Simulation summary

Formula; Symmetry; System; Theory; Ionization energy [eV]; observed
SrCO3; Cmcm; (110) surface; r2SCAN; 5.55; -
orthorhombic Ni2SiO4(100); Pnma; -; r2SCAN+U; 5.63; -
claudetite I (As2O3); -; (010)-oriented surface; r2SCAN+rVV10; 6.27; -
zircon-type ScPO4(100); I4_1/amd; -; r2SCAN; 7.93; -
orthorhombic SrCaGe2O6(210); Pmn2_1; -; r2SCAN; 6.74; -
CsK2LiGe2Si2; P212121; (001) surface; r2SCAN; 2.35; -
TaMoO4; I41md; (100) surface; r2SCAN; 4.99; -
monoclinic KSb(100); P2_1/c; -; r2SCAN+rVV10; 2.87; -
tetragonal Na2HgO2(110); I4/mmm; -; r2SCAN; 4.97; -
Rh2O3(II)-type Fe2O3; Pbcn; (100) surface; r2SCAN+U; 5.84; Fe2O3 (hematite (alpha, corundum type), R-3c): ionisation energy = 6.6 eV (film, photoelectron spectroscopy)
tetragonal Cd4TeSeS2(102); I-42m; -; r2SCAN+rVV10; 5.93; -
orthorhombic CdSiN2(100); Pna2_1; -; r2SCAN; 5.21; -
cubic Hg7BeSe8(100); F-43m; -; r2SCAN+rVV10; 5.63; -
tetragonal KFePdF6(110); I4/mmm; -; r2SCAN+U; 6.10; -
monoclinic CaBe(CO3)2(10-1); C2/c; -; r2SCAN; 6.98; -
tetragonal In2GePo(110); I-42d; -; r2SCAN+rVV10; 4.64; -
Na2S5; Pnma; (010) surface; r2SCAN; 5.42; -
cubic Tl2Ni2O7(211); Fd-3m; no spin; r2SCAN; 6.28; -
monoclinic Sr2HfS4(100); P2_1/c; -; r2SCAN+rVV10; 4.87; -
GaTi2TaO8; P2/c; (211) surface; r2SCAN; 7.93; -
MgB2O4; P21/c; (100) surface; r2SCAN; 5.50; -
orthorhombic K3MoN3(110); Cmcm; -; r2SCAN; 2.97; -
tetragonal Zn3SnGe2Sb2Te2(001); I-4m2; -; r2SCAN+rVV10; 4.57; -
hexagonal LiCl(10-10); P6_3mc; -; r2SCAN; 7.81; -